1. Ag6CSe (P-6m2): DFT (PBEsol) density 8.988 g/cm³, average nearest-neighbour interatomic distance 2.443 Å, unit-cell parameter a 4.460 Å, cell parameter along the c axis 7.916 Å, average Ag-site bond length (first coordination sphere) 2.651 Å
2. GeSb$_{2}$Se$_{2}$Te$_{2}$, sheet: rVV10 calculated VBM–CBM gap 0.37 eV
3. NbTaLaYO$_{8}$ (P2, monoclinic): r2SCAN meta-GGA density 6.688 g/cm³, average nearest-neighbour interatomic distance 1.988 Å, unit-cell parameter a 5.210 Å, unit-cell parameter b 5.582 Å, cell parameter along the c axis 5.409 Å, β (conventional cell) 96.32 °
4. In3SbSeTe5 (Cm): DFT (PBE) calculated VBM–CBM gap 0.00 eV
5. AlGa$_{2}$InO$_{6}$ (R3, rhombohedral), +0.5% [1$\bar{1}$00] uniaxial strain: r2SCAN meta-GGA volume per atom 10.1 Å³/atom
6. NiSb3 (Im-3): r2SCAN meta-GGA min. optical phonon freq. at Γ (imag. as negative) 67.58 1/cm
7. AlScBN$_{3}$ (P3m1, trigonal): r2SCAN meta-GGA volume per atom 10.2 Å³/atom
8. WMoN3F3 (Cm): DFT (PBE) electronic density of states near the Fermi level (within about 0.2 eV) 0.395 states/eV per atom
9. Sn$_{2}$PbMn$_{2}$ (Cmce, orthorhombic): DFT (PBE) net magnetic moment μ 1.26 μB per atom
10. NbTa$_{5}$N$_{6}$ (P$\bar{6}$, hexagonal), -2.4% [11$\bar{2}$0] uniaxial strain: PET-OMAD-S (machine-learned potential) volume per atom 11.1 Å³/atom
11. BN, sheet, in-plane strain: +1%, biaxial: DFT (PBEsol) (remark: without LO-TO splitting) highest-frequency Γ mode without LO–TO splitting 1305 1/cm
12. Sn$_{2}$Co$_{3}$ (R$\bar{3}$m, rhombohedral), biaxially strained by +3% in the (0001) plane: r2SCAN meta-GGA net magnetic moment μ 0.87 μB per atom
13. InCd$_{2}$Ag$_{4}$Pd (R$\bar{3}$m, rhombohedral): BLYP electronic density of states near the Fermi level (within about 0.2 eV) 0.307 states/eV per atom
14. SiGe (P3m1): r2SCAN meta-GGA C33 189.0 GPa, C44 56.99 GPa, ν$_{VRH}$ 0.206, calculated Vickers hardness (empirical relation) 9.519 GPa, polycrystalline longitudinal sound velocity 6.606 km/s, transverse acoustic velocity v$_{T}$ in polycrystalline form 4.018 km/s
15. hexagonal close-packed Al, biaxially strained by +1% in the (0001) plane: DFT (PBEsol) electronic density of states near the Fermi level (within about 0.2 eV) 0.425 states/eV per atom, Fermi-surface average of v$_{F}$ 14.72 10⁵ m/s
16. W6Ir5Pt (Pmm2), at 5 GPa: PET-OMat-S (machine-learned potential) volume per atom 15.0 Å³/atom
17. AlInScN$_{3}$ (P3m1, trigonal), P3m1 ordered phase, 25% dissimilar pairs: PET-OMAD-S (machine-learned potential) volume per atom 10.7 Å³/atom
18. MgZr2O5 (Cmcm), +1.5% biaxial strain in the (001) plane, other dimensions held: rigid-ion Morse (force field) strain-induced change in total energy 8.144 meV/atom, avg. in-plane stress (+ = tension) 6.026 GPa
19. CaCu2O2 (I41/amd): PBE+D3(BJ)+U calculated direct band gap 2.200 eV
20. Sn$_{2}$CdSSe$_{2}$ (P3m1, trigonal), in the PbSn$_{2}$SSe$_{2}$ lattice: DFT (PBEsol) average nearest-neighbour interatomic distance 2.824 Å, average distance from the Cd site to its 6 nearest neighbors 2.877 Å
21. Ga$_{4}$InAs$_{2}$Sb$_{3}$ (R3m, rhombohedral), biaxially strained by +2% in the (0001) plane: PBE+D3 electronic density of states near the Fermi level (within about 0.2 eV) 0.035 states/eV per atom
22. In$_{2}$GaBN$_{4}$ (Pm, monoclinic): DFT-LDA calculated VBM–CBM gap 0.81 eV
23. In8Te2Se3S3 (Pm), +1.5% biaxial strain in the (001) plane: PET-MAD-S 1.6+D3(BJ) (machine-learned potential) volume per atom 30.3 Å³/atom
24. NbTaNa$_{2}$O$_{6}$ (R3, rhombohedral): SevenNet-0 (machine-learned potential) enthalpy of formation -2.57 eV per atom
25. Ga$_{2}$Ag (I4/mmm, tetragonal): DFT (PBEsol) calculated VBM–CBM gap 0.00 eV
26. NaLiAl2Se4 (P4/mmm): DFT (PBE) enthalpy of formation -0.70 eV per atom
27. Tl4Cl7 (R-3m), at 4 GPa: r2SCAN meta-GGA unit-cell parameter a 6.947 Å, cell parameter along the c axis 42.19 Å, density 6.021 g/cm³, average nearest-neighbour interatomic distance 2.613 Å, average Tl-site bond length (first coordination sphere) 2.861 Å
28. spinel Cr$_{2}$ZnS$_{4}$, -0.5% [001] uniaxial strain: r2SCAN meta-GGA net magnetic moment μ 0.86 μB per atom [observed: unstrained Cr2ZnS4 (Fd-3m): saturation moment per atom 0.8571 μB (single crystal, in a saturating field, 1.5 K, pulsed-field magnetisation)]
29. MoN (P6$_{3}$/mmc, hexagonal), biaxially strained by -2% in the (0001) plane: PET-OMAD-S (machine-learned potential) strain-induced change in total energy 15.29 meV/atom, avg. in-plane stress (+ = tension) -12.99 GPa
30. AgMo (Cmmm, orthorhombic), biaxially strained by -0.8% in the (100) plane: PET-OMat-S (machine-learned potential) volume per atom 16.4 Å³/atom
31. TaW2MoN4 (P-3m1), -0.8% biaxial strain in the (0001) plane: r2SCAN meta-GGA electronic density of states near the Fermi level (within about 0.2 eV) 0.405 states/eV per atom, strain-induced change in total energy 3.182 meV/atom, avg. in-plane stress (+ = tension) -5.963 GPa
32. PtSnS$_{4}$ (P2/m, monoclinic): GW (G₀W₀@PBE) calculated direct band gap 1.837 eV